DFT results

With r2SCAN, we obtain for a Mg dopant on a Ti site in α-TiCu4 (sublattice concentration 1/6) a ΔE_sub of 0.0 eV.
With MACE-MPA-0 (machine-learned potential), we obtain for a (100)-oriented surface of V7Si (vanadium silicide) in #139 (6.3-Å-thick slab) a γ_surf of 2.4 J/m^2.
When PtSbSe (P213) is measured, a = 6.33 Å. With PBEsol, we obtain for PtSbSe in #198 a unit-cell parameter a of 6.332 Å, a density ρ of 10.35 g cm⁻³, a ⟨d_NN⟩ of 2.624 Å and a shortest interatomic distance of 2.614 Å.
With r²SCAN+rVV10, we obtain for Hf3AlN (hafnium aluminum nitride) in #63 an electronic DOS in a window of about ±0.4 eV centered on the Fermi energy of 0.459 states/eV per atom.
With PBEsol, we obtain for Zn substituting for Au (11-fold site) in Au2CuSn in R3m (6.25% Zn) an electronic DOS in a window of about ±0.4 eV centered on the Fermi energy of 0.333 states/eV per atom.
Calculations on Cu substituting for Rh in Mg6Rh2Pt in P-3m1 (1 in 8) with LDA yield an electronic DOS in a window of about ±0.4 eV centered on the Fermi energy of 0.371 states/eV per atom.
Calculations on the (100) surface of HfTi2C in Cmmm (6.9 Å film) with mBEEF (remark: doubtful: it includes the strain energy of another functional's geometry) yield a γ_surf of 1.8 J/m^2.
With rev-vdW-DF2, we obtain for a S dopant on a Se site (site 1 of 4) in Pt5Se8Te2 in #2 (sublattice concentration 1/16) an electronic DOS in a window of about ±0.4 eV centered on the Fermi energy of 0.292 states/eV per atom.
Calculations on the Ga-Pt-Ag compound GaPt3Ag12 in #229 with PET-MAD-S 1.6 (machine-learned potential) yield an E_f of 0.0 eV atom⁻¹.
Calculations on neutral antisite Cu on the Ni sublattice in Ni-Cu compound NiCu in #194 (36-atom supercell) with PBEsol (remark: doubtful) yield an electronic DOS in a window of about ±0.4 eV centered on the Fermi energy of 1.083 states/eV per atom and a net μ_spin per cell of 2.748 Bohr magnetons.
With r²SCAN+SOC, we obtain for a (110)-oriented surface of Ta-Au-Cu compound TaAu2Cu in #123 (8.2-Å-thick slab) an electronic DOS in a window of about ±0.2 eV centered on the Fermi energy of 0.637 states/eV per atom.
With PBEsol, we obtain for a (110)-oriented surface of Sr-Ca-Zn compound Sr3CaZn2 in #123 (10.9-Å-thick slab) an electronic DOS in a window of about ±0.2 eV centered on the Fermi energy of 1.012 states/eV per atom.
With HSE06, we obtain for the (11-20) surface of Ti2TaMo3 in P3m1 (9.1 Å film) an electronic DOS in a window of about ±0.2 eV centered on the Fermi energy of 0.799 states/eV per atom.
With PBEsol, we obtain for a neutral Ru-site vacancy in Mo-Ru-Pt-Al compound Mo5RuPtAl in #25 (32-atom supercell) an electronic DOS in a window of about ±0.4 eV centered on the Fermi energy of 0.688 states/eV per atom.
With CHGNet 0.3.0 (machine-learned potential), we obtain for Zr8Zn7Cu in Cmmm (middle pair) an energy of the pair relative to the two isolated defects of 0.017 eV.
As measured, bulk SnO (P4/nmm) has a smallest direct gap of 2.5 eV. Calculations on a (010)-oriented surface of SnO (tin oxide) in #19 (5.4-Å-thick slab) with HSE06 yield a calculated E_g^dir of 3.004 eV.